| compound | symmetry | system | method | remark | average volume per atom [A^3/atom] | observed |
|---|---|---|---|---|---|---|
| Cs2CoSiO4 | Cmc21 | spin-restricted | PBEsol | doubtful | 17.7 | Cs2CoSiO4 (Cmc21): volume = 18.46 Å³/atom (diffraction) |
| Hf2Ti2TaN5 | R3m | - | LDA | - | 10.2 | - |
| silver | Fm-3m | at a pressure of 4.5 GPa | LAK | - | 18.4 | Ag (Fm-3m) at ambient pressure: volume = 17.05 Å³/atom (293 K, diffraction) |
| 4H-germanium carbide | - | P63mc configuration 1 prior to optimization | LDA | - | 11.6 | - |